Simulation summary

[revTPSS] VMoN2 in #123: net moment = 0.1 μB per atom
[HSE06] FeCr2Se4 in Fd-3m, on the lattice of FeCr2S4: net moment = 0.3 μB per atom
[PBE+U] Mg4MnO5 in #166, -1.6% uniaxial strain along [0001]: net moment = 0.5 μB per atom
[revPBE] β-FeB in Pnma, spins ferromagnetic: net moment = 0.7 μB per atom [lab value: FeB (FeB type, Pnma): saturation moment per atom = 0.56 μB (bulk magnetic measurements)]
[PBEsol] LaLu2TiO6 in #156: net moment = 0.1 μB per atom
[PBE] CoNiAl2 in #123: net moment = 0.1 μB per atom
[PBEsol] Fe2CoPd in Amm2, on the lattice of Fe2CoNi: net moment = 1.8 μB per atom
[r²SCAN] Mg3Ni3MnO8 in #166: net moment = 0.2 μB per atom
[r²SCAN] KLaRu2O6 in #121, -0.75% biaxial strain in the (001) plane: net moment = 0.4 μB per atom
[PBE] Mn2FeNi in #123, -2.25% biaxial strain in the (100) plane, other dimensions held: net moment = 1.8 μB per atom
[PBEsol] TaNbCo4 in #187, +2.4% biaxial strain in the (0001) plane (remark: doubtful): net moment = 0.4 μB per atom
[LDA] MnSb2F12 in #2: net moment = 0.3 μB per atom
[rSCAN] PdCo3 in #166, -1.5% biaxial strain in the (0001) plane: net moment = 1.5 μB per atom
[LDA] ZnCr2Se4 in Fd-3m: net moment = 0.9 μB per atom [lab value: saturation moment per atom = 0.82 μB (spinel, in a saturating field, 5 K, magnetometry)]
[PBEsol] Li4Fe4As3Bi in #99, spins ferromagnetic: net moment = 0.1 μB per atom
[vdW-DF-C09] HfVS4 in #187, spins alternating (10-10) planes: net moment = 0.0 μB per atom